First-principles data

compound; space group; system; lab value; functional; remark; result
rhombohedral Y2Sc2InN5; R3m, no. 160; -; -; PBEsol; -; "lattice parameter a 3.314 Å; unit-cell edge length c 40.02 Å; mass per unit volume 5.921 g/cc; mean nearest-neighbor separation 2.314 Å"
monoclinic WMoO6; P21, no. 4; -; -; PBEsol; -; "lattice parameter a 3.902 Å; lattice constant b 7.442 Å; unit-cell edge length c 7.602 Å; mass per unit volume 5.653 g/cc; mean nearest-neighbor separation 1.780 Å; β (conventional cell) 90.08 deg"
orthorhombic Ti3VSi4; Pmmm, no. 47; -; -; PBE; -; "lattice parameter a 3.534 Å; lattice constant b 4.259 Å; unit-cell edge length c 7.559 Å; mass per unit volume 4.479 g/cc; mean nearest-neighbor separation 2.574 Å; shortest V–X distance (X in the first shell) 2.557 Å"
orthorhombic Nd2Co3Si5; Ibam, no. 72; -; -; PBE; -; "lattice parameter a 9.649 Å; lattice constant b 11.45 Å; unit-cell edge length c 5.669 Å"
galena (PbS); Fm-3m; at 4 GPa; "PbS (cubic, Fm-3m) at ambient pressure: density = 7.5 g/cm³; PbS (rock salt, Fm-3m) at ambient pressure: a = 5.97 Å (298 K)"; PBEsol; -; "lattice parameter a 5.787 Å; mass per unit volume 8.199 g/cc; mean nearest-neighbor separation 2.894 Å; shortest Pb–X distance (X in the first shell) 2.894 Å; maximum distance from Pb to its first-shell neighbors 2.894 Å; volume change -5.718 %"
rhombohedral MnRuO3; R3c, no. 161; -; -; PBE; -; "lattice parameter a 5.007 Å; unit-cell edge length c 14.28 Å; mass per unit volume 6.553 g/cc; mean nearest-neighbor separation 1.962 Å; shortest O–X distance (X in the first shell) 1.942 Å; maximum distance from O to its first-shell neighbors 2.112 Å"
tetragonal NaLaMn2O6; P4/mmm, no. 123; uniaxial [110] strain of +1.6%; -; PBEsol; not the ground state; "lattice parameter a 3.769 Å; unit-cell edge length c 7.560 Å; mass per unit volume 5.689 g/cc; mean nearest-neighbor separation 2.020 Å; shortest La–X distance (X in the first shell) 2.583 Å; maximum distance from La to its first-shell neighbors 2.691 Å"
orthorhombic Sn2S3Se; Ima2, no. 46; biaxially strained by +2% in the (001) plane; -; PBEsol; -; "lattice parameter a 7.626 Å; lattice constant b 10.66 Å; unit-cell edge length c 7.286 Å; mass per unit volume 4.626 g/cc; mean nearest-neighbor separation 2.602 Å; shortest Sn–X distance (X in the first shell) 2.570 Å"
trigonal W4S3Se5; P3m1, no. 156; biaxially strained by +2% in the (0001) plane; -; r2SCAN+D3(BJ); -; "lattice parameter a 3.313 Å; unit-cell edge length c 25.45 Å; mass per unit volume 8.418 g/cc; mean nearest-neighbor separation 2.493 Å; shortest S–X distance (X in the first shell) 2.431 Å; maximum distance from S to its first-shell neighbors 2.440 Å"
tetragonal Cd3SSe2; I-4m2, no. 119; -; -; PBE; -; "lattice parameter a 4.324 Å; unit-cell edge length c 18.31 Å; mass per unit volume 5.115 g/cc; mean nearest-neighbor separation 2.633 Å"
orthorhombic Cs2PbSnICl5; Pmmm, no. 47; -; -; PBE; -; "lattice parameter a 5.669 Å; lattice constant b 6.159 Å; unit-cell edge length c 11.34 Å; mass per unit volume 3.756 g/cc; mean nearest-neighbor separation 3.066 Å"
cubic Na; Im-3m, no. 229; at a pressure of 2 GPa; Na (cubic, Im-3m) at ambient pressure: a = 4.29 Å; PBE; doubtful; lattice parameter a 3.962 Å
tetragonal NiSi2; I4/mcm, no. 140; biaxially strained by +1.6% in the (001) plane; unstrained NiSi2 (cubic, Fm-3m): density = 4.803 g/cm³; PBEsol; -; "lattice parameter a 5.596 Å; unit-cell edge length c 4.802 Å; mass per unit volume 5.075 g/cc; mean nearest-neighbor separation 2.423 Å; shortest Ni–X distance (X in the first shell) 2.401 Å; maximum distance from Ni to its first-shell neighbors 2.433 Å"
Ga5AlP4As2; Cm; -; -; PBEsol; -; "lattice parameter a 16.99 Å; lattice constant b 3.899 Å; unit-cell edge length c 7.802 Å; mass per unit volume 4.288 g/cc; mean nearest-neighbor separation 2.371 Å; β (conventional cell) 103.3 deg"
monoclinic CdZnO2; Cm, no. 8; -; -; PBEsol; -; "lattice parameter a 17.56 Å; lattice constant b 3.360 Å; unit-cell edge length c 5.968 Å; mass per unit volume 6.275 g/cc; mean nearest-neighbor separation 2.025 Å; β (conventional cell) 108.9 deg"
Co2Ni2Cu; R3m; -; -; LDA; -; "lattice parameter a 2.425 Å; unit-cell edge length c 29.98 Å; mass per unit volume 9.750 g/cc; mean nearest-neighbor separation 2.412 Å; shortest Cu–X distance (X in the first shell) 2.425 Å; maximum distance from Cu to its first-shell neighbors 2.484 Å"
monoclinic Ga3AlN2AsP; Cm, no. 8; biaxially strained by +0.75% in the (010) plane; -; LDA; -; "lattice parameter a 7.103 Å; lattice constant b 6.975 Å; unit-cell edge length c 4.998 Å; mass per unit volume 4.964 g/cc; mean nearest-neighbor separation 2.074 Å; shortest N–X distance (X in the first shell) 1.944 Å"
cubic Ba3WS6; Fm-3m, no. 225; at a pressure of 4.5 GPa; -; r2SCAN; -; "lattice parameter a 10.26 Å; mass per unit volume 4.845 g/cc; mean nearest-neighbor separation 2.640 Å; shortest Ba–X distance (X in the first shell) 2.798 Å; maximum distance from Ba to its first-shell neighbors 3.636 Å; volume change -6.988 %"
Ti2CS2; I4/mmm; -; -; PBE+D3(BJ); -; "lattice parameter a 4.048 Å; unit-cell edge length c 10.13 Å; mass per unit volume 3.440 g/cc; mean nearest-neighbor separation 2.227 Å; shortest C–X distance (X in the first shell) 2.024 Å; maximum distance from C to its first-shell neighbors 2.024 Å"
rhombohedral PbCdTe2; R-3m, no. 166; -; -; PBEsol; -; "lattice parameter a 4.406 Å; unit-cell edge length c 21.48 Å; mass per unit volume 7.930 g/cc; mean nearest-neighbor separation 3.067 Å; shortest Cd–X distance (X in the first shell) 3.021 Å; maximum distance from Cd to its first-shell neighbors 3.021 Å"
monoclinic BaSrGa4Te8; C2, no. 5; -; -; PBEsol; -; "lattice parameter a 10.62 Å; lattice constant b 8.285 Å; unit-cell edge length c 10.62 Å; mass per unit volume 5.552 g/cc; mean nearest-neighbor separation 2.759 Å; β (conventional cell) 102.7 deg"
delafossite CuTaN2; R-3m, no. 166; uniaxial [1-100] strain of -1%; unstrained CuTaN2 (R-3m): a = 3.136, c = 17.438 Å (powder); r2SCAN; -; "lattice parameter a 3.121 Å; unit-cell edge length c 17.47 Å; mass per unit volume 9.160 g/cc; mean nearest-neighbor separation 1.910 Å; shortest Cu–X distance (X in the first shell) 1.850 Å; maximum distance from Cu to its first-shell neighbors 1.850 Å"
GeSi3O8; P3; +2.4% biaxial strain in the (0001) plane; -; PBEsol; -; "lattice parameter a 5.205 Å; unit-cell edge length c 8.705 Å; mass per unit volume 2.317 g/cc; mean nearest-neighbor separation 1.626 Å; shortest Ge–X distance (X in the first shell) 1.719 Å; maximum distance from Ge to its first-shell neighbors 1.738 Å"
cubic Cs2TlNiF6; Fm-3m, no. 225; -; -; LDA; -; "lattice parameter a 8.707 Å; mass per unit volume 6.470 g/cc; mean nearest-neighbor separation 2.187 Å; shortest Ni–X distance (X in the first shell) 1.889 Å; maximum distance from Ni to its first-shell neighbors 1.889 Å"